{"compound": "Sr3CrS5", "space_group": "P63/mcm", "system": "(10-10) face", "method": "r2SCAN meta-GGA", "surface energy [J/m²]": 0.6}
{"compound": "β-TaON", "method": "optB86b-vdW", "volume [Å³ per atom]": 11, "experiment": "volume = 10.76 Å³/atom (diffraction)"}
{"compound": "Sc5Se4", "space_group": "I4/m", "system": "(110) face", "method": "r2SCAN meta-GGA", "surface energy [J/m²]": 0.5}
{"compound": "Y2O2(O2)", "space_group": "C2/m", "method": "Boltzmann equation in r2SCAN", "share of the lattice thermal conductivity that is tunnelling between modes in r2SCAN at 300 K [%]": 1.12, "ratio of the best direction's lattice thermal conductivity to the worst's at 300 K by the Boltzmann equation in r2SCAN": 1.21, "lattice thermal conductivity in its worst direction at 300 K by the Boltzmann equation in r2SCAN [W/(m K)]": 15.47, "mean width of the phonons, as a share of their frequency, in r2SCAN at 300 K [%]": 1.2, "mean lattice thermal conductivity at 300 K by the Boltzmann equation in r2SCAN [W/(m K)]": 17.48}
{"compound": "K2MnTe2", "space_group": "Ibam", "method": "r2SCAN meta-GGA", "bulk modulus [GPa]": 19}
{"compound": "AuPb3", "space_group": "I-42m", "method": "r2SCAN meta-GGA", "formation energy [eV per atom]": -0.1, "experiment": "formation enthalpy = -6.41 kJ/mol (at 298 K, by solution calorimetry in liquid lead)"}
{"compound": "γ-Nb4N3", "space_group": "I4/mmm", "system": "(110) face", "method": "DFT (PBEsol)", "surface energy [J/m²]": 2.6}
{"compound": "Sn2P2Se6", "space_group": "Pc", "method": "r2SCAN+rVV10", "magnetic moment [μB per atom]": 0.0}
{"compound": "Ba3O", "space_group": "R-3", "method": "r2SCAN meta-GGA", "remark": "the magnetic order is undecided", "magnetic moment [μB per atom]": 0.5}
{"compound": "Cu2GeTeS2", "space_group": "Imm2", "system": "temperature: 300", "method": "HSE06 hybrid DFT", "lattice thermal conductivity along c at 300 K by the Boltzmann equation in HSE06 [W/(m K)]": 3.44}
{"compound": "La2Zr3Si4", "space_group": "P21/c", "system": "(100) surface", "method": "r2SCAN meta-GGA", "surface energy [J/m²]": 1.2}
{"compound": "Dy4Rh7Ge6", "space_group": "Im-3m", "method": "r2SCAN meta-GGA", "volume [Å³ per atom]": 17}
{"compound": "Sn3Se4", "space_group": "Pbam", "method": "r2SCAN meta-GGA", "calculated band gap [eV]": 0.0}
{"compound": "Bi2Se2S", "space_group": "R-3m", "method": "phonons at Γ and the response to a field (r2SCAN+D4)", "static permittivity, as AMSET was given it": 56.0, "polar phonon's effective energy [meV]": 25}
{"compound": "Y2Fe12Co5", "space_group": "R-3m", "system": "(10-11) face", "method": "r2SCAN meta-GGA", "surface energy [J/m²]": 2.0}
{"compound": "CsMgGaF6", "space_group": "Imma", "method": "r2SCAN+rVV10", "density [g/cm³]": 4.28, "energy above competing phases [meV/atom]": -28, "cohesive energy [eV/atom]": 4.59}